Crystal; Symmetry; Case; experiment; Theory; Remark; Computed Eg [eV]
triclinic C8H5IN4; P-1; under 3 GPa pressure; -; HSE06+D3(BJ); -; 3.31
MgCdAgInS4; Cm; +3.6% shear strain between [001] and [010]; -; DFT-r2SCAN; -; 0.84
orthorhombic Ta1 Ti6 Zr1; Amm2; -; -; DFT-HSE06; -; 0.00
rhombohedral Nb1 O12 P6; R-3; +2.4% biaxial strain parallel to (0001); -; r2SCAN-L; -; 0.00
cubic K1 O3 Ta1; Pm-3m; -; band gap = 3.5 eV (n-type); HSEsol; -; 3.41
monoclinic As1 B2 Sb1; Cm; +3% strain along [100], no Poisson relaxation; -; DFT-HSE06; -; 1.17
Pb2ScBiO6; R-3; +0.75% uniaxial strain along [0001]; -; HSE12; -; 3.18
Co4RhNiAl6; Imm2; -0.5% uniaxial strain along [001]; -; DFT-HSE06; -; 0.00
tetragonal Ge2 Hf1 Pt2; I4/mmm; -; -; DFT-HSE06; -; 0.00
tetragonal As1 Bi1 Cd2 Cs2; P4mm; -; -; revTPSS; -; 0.00
rhombohedral Co2 Ni2 Ru1 Si10; R3m; uniaxially strained by -1.2% along [0001]; -; DFT-PBEsol; -; 0.00
trigonal Al3 Ga1 N4; P3m1; -; Al0.75Ga0.25N (alloy, wurtzite, P63mc): band gap = 5.25 eV (film, 300 K, deep-UV photoluminescence); DFT-HSE06; -; 4.72
triclinic C13H6S12; P-1; -; -; HSE06+D3(BJ); -; 1.67
hexagonal Pt2 Si2 Sn1; P6_3/mmc; -; -; DFT-r2SCAN; -; 0.00
orthorhombic Ba3 O7 Sn2; Cmmm; -; -; DFT-r2SCAN; -; 2.49
triclinic C6H8B2O4; P-1; -; -; r2SCAN+D3(BJ); -; 3.41
cubic Nb3 Ta5; Im-3m; -; -; DFT-HSE06; -; 0.00
triclinic Hg1 Se3 Zn2; P1; -; -; DFT-PBEsol; -; 0.30
Ga6NP5; P3m1; -; -; DFT-HSE06; -; 0.45
trigonal Br6 Ni2 Zn1; P-31m; constrained to the CdNi2Br6 lattice; -; r2SCAN+rVV10; -; 1.95
hexagonal Ge1 P2 Zr6; P-62m; -; -; DFT-HSE06; -; 0.00
tetragonal Ca1 Co1 Sb2; P4/nmm; under 8 GPa pressure; -; DFT-HSE06; -; 0.00
monoclinic Fe1 Mn5; Cm; -0.8% biaxial strain parallel to (100); -; DFT-r2SCAN; -; 0.00
orthorhombic Au3 W1; Pmmn; uniaxially strained by +0.75% along [010]; -; HSE12; -; 0.00
Ir6Zn3Al2Ga; Cmmm; -; -; vdW-DF; -; 0.00
trigonal Br1 Cu1 I1 Tl1; P3m1; -; -; LAK; -; 0.70
SiBr4; C2/c; at 8 GPa; -; HSE12s; -; 5.21
monoclinic As1 S4 Ti1; P2/m; -; -; HSE06+D3(BJ); -; 0.00
orthorhombic Cd1 O1 Zr3; Cmcm; -; -; r2SCAN+D3(BJ)-ATM; -; 0.00
monoclinic Hf1 O5 W1; Pm; -1% biaxial strain parallel to (001); -; DFT-PBEsol; -; 1.50
trigonal Cr1 Cs1 O6 S1; P312; -; -; DFT-PBEsol; -; 0.22
Sc2CrMnCSi2; Cm; Cm order with 33% unlike pairs; -; DFT-r2SCAN; doubtful; 0.00